Computed values

strontium zincate (SrZnO2) (Pnma) / HSE06 / theoretical min. direct gap 3.84 eV [lab value: SrZnO2 (Pnma): band gap = 3.95 eV (nanostructure, optical absorption edge)]
Na4SrC3N6 (Im-3m) / HSE06 / theoretical min. direct gap 4.31 eV